Calculated properties

formula  symmetry  theory  volume [Å³ per atom]  observed
Al3Co2La  Cmcm  r2SCAN  17.0  -
U3CuK2S8  R3m  r2SCAN+rVV10  29.8  -
Rh5V4Sb5  I-4  r2SCAN  19.2  -
ordered Hf0.5Ti2.5N2  C2/m  r2SCAN  11.8  -
Bi3SnAg4Ba2  P-4m2  r2SCAN+rVV10  28.2  -
Mg2SbH  P2_1/m  r2SCAN  22.5  -
NaEu(C2O4)(SO3)·3H2O  P-1  r2SCAN+rVV10  10.5  volume = 10.64 Å³/atom (100 K, diffraction)
Zr2Ni2Zn  Immm  r2SCAN  15.8  -
BaPd4As3  P4/mmm  r2SCAN  20.5  -
Na5AtBr4  C2/m  r2SCAN+rVV10  27.7  -
ZnZr6Sc  Amm2  r2SCAN  22.3  -
Np2InK3O9  P-3m1  r2SCAN  14.8  -
BeErRbF6  P2_1/m  r2SCAN  13.4  -
IrY8  P-62m  r2SCAN  30.3  -
C32H30N4O4  P-1  r2SCAN+rVV10  9.4  -
Cs2NaGdP2  Ibam  r2SCAN+rVV10  33.4  -